DFT results

| crystal | space group | system | experiment | functional | remark | result |
|---|---|---|---|---|---|---|
| GaAlAs2 | P3m1 | - | - | SCAN | - | volume 22.8 Å³ per atom |
| cinnabar (mercury sulfide) | - | +1.5% [0001]/[1$\bar{1}$00] shear strain | unstrained HgS (P3121): highest zone-centre phonon 342 cm⁻¹ (Raman and infrared spectroscopy) | HSE06+D3 | without LO-TO splitting | highest zone-center phonon 359 cm⁻¹ |
| In5AlP5As | P3m1 | - | - | rVV10 | - | formation energy -0.26 eV per atom |
| orthorhombic CoNiAl$_2$ | Pmc2$_1$ | - | - | DFT-PBEsol | - | lowest optical phonon at the zone centre (negative if imaginary) 70.00 cm⁻¹ |
| rhombohedral GeSi$_8$C | R3m | 8 GPa | - | DFT-r2SCAN | - | density of states within about 0.2 eV of the Fermi level 0.062 states/eV per atom |
| AgIr7 | P4/mmm | -1% biaxial strain in the (110) plane | - | DFT-r2SCAN | - | volume 14.4 Å³ per atom |
| CrSnO2 | P63/mmc | - | - | PBEsol+DMFT | - | largest lasting moment of a d shell in the paramagnet 2.940 μB; largest instantaneous moment of a d shell 3.076 μB |
| orthorhombic Ca$_8$N$_2$Bi$_2$TeSe | Amm2 | - | - | DFT-HSE06 | - | formation energy -1.29 eV per atom |
| monoclinic KRbCu$_2$ZrTe$_4$ | P2 | - | - | DFT-PBEsol | - | formation energy -0.71 eV per atom |
| Ga3Al2AsSb4 | Imm2 | +1.5% uniaxial strain along [010] | - | DFT-HSE06 | - | longest distance from As to its first shell of neighbours 2.556 Å; mean transverse strain -0.348 % |
| RbNaO | R-3m | - | - | DFT-HSE06 | - | calculated smallest direct gap 1.601 eV |
| Al7N2P4As | R3m | - | - | DFT-r2SCAN | - | density 2.778 g/cm³; mean distance to the nearest neighbour 2.174 Å; lattice constant a 3.677 Å; mean distance from the Al site to its first shell of neighbours 2.252 Å |
| trigonal Ti$_3$S$_2$Se$_4$ | P3m1 | - | - | r2SCAN+rVV10 | - | lowest optical phonon at the zone centre (negative if imaginary) 25.45 cm⁻¹ |
| Cs2Y2S3Te | P3m1 | -1.5% biaxial strain in the (0001) plane | - | DFT-HSE06 | - | calculated band gap 1.50 eV |
| trigonal K$_3$BrI$_2$ | P$\bar{3}$m1 | - | - | HSE12 | - | calculated band gap 5.13 eV |
| InAlBP3 | Pmn21 | - | - | optPBE-vdW | - | volume 19.2 Å³ per atom |
| rhombohedral MgBe$_2$Zn$_2$Se$_5$ | R3m | - | - | DFT-PBEsol | - | elastic Debye temperature 298.9 K |
| NaLiTeO4 | I-4 | +2.4% uniaxial strain along [110], other dimensions held | - | B3LYP | - | lowest optical phonon at the zone centre (negative if imaginary) 141.5 cm⁻¹ |
| Cd3ZnO4 | Pm | - | - | DFT-PBEsol | - | volume 14.9 Å³ per atom |
| CuAu-ordered CuAlSe2 | P-4m2 | - | - | SCAN+rVV10 | - | formation energy -0.70 eV per atom |
| tetragonal ScNbO$_4$ (scandium niobate) | I4$_1$/a | - | - | DFT-r2SCAN | - | hole mass (harmonic mean over directions) 1.854 m_e |
| rhombohedral Mg$_2$HfTiO$_6$ | R3 | uniaxial strain ε = +1.5% along [0001] | - | r2SCAN-L | - | energy relative to the unstrained cell 1.654 meV/atom; uniaxial stress, positive in tension 3.646 GPa |
| tetragonal NiPdAu$_2$Sb$_8$ | I4/mmm | - | - | DFT-PBEsol | - | calculated band gap 0.00 eV |
| monoclinic BaLaPd$_2$P$_2$ | C2/m | - | - | DFT-PBEsol | - | density of states within about 0.4 eV of the Fermi level 0.322 states/eV per atom |
| 2H-tantalum diselenide | - | +1.12% [1$\bar{1}$00]/[0001] shear strain | - | rVV10 | without LO-TO splitting | highest zone-center phonon 249 cm⁻¹ |
| FrRb2TaO4 | I-42m | - | - | DFT-HSE06 | without LO-TO splitting | highest zone-center phonon 844 cm⁻¹ |
| orthorhombic InGa$_2$P$_3$ | Imm2 | - | - | PET-OMat-S (machine-learned potential) | - | volume 22.6 Å³ per atom |
| NbZn6Sn | P4/mmm | - | - | rMS-RPBEl | doubtful: it includes the strain energy of another functional's geometry | formation energy 0.03 eV per atom |
| trigonal GeZr$_2$C$_3$ | P3m1 | - | - | r2SCAN-L | - | formation energy -0.07 eV per atom |
| ZnAl2SnAs4 | I-42m | - | - | PET-OMat-S (machine-learned potential) | without LO-TO splitting | highest zone-center phonon 348 cm⁻¹ |
| rhombohedral CdCN$_2$ (cadmium cyanamide) | R$\bar{3}$m | - | volume 13.10 Å³/atom (diffraction) | AM05 | - | volume 13.3 Å³ per atom |
| KBaBi | F-43m | - | - | B1WC | - | calculated band gap 1.34 eV |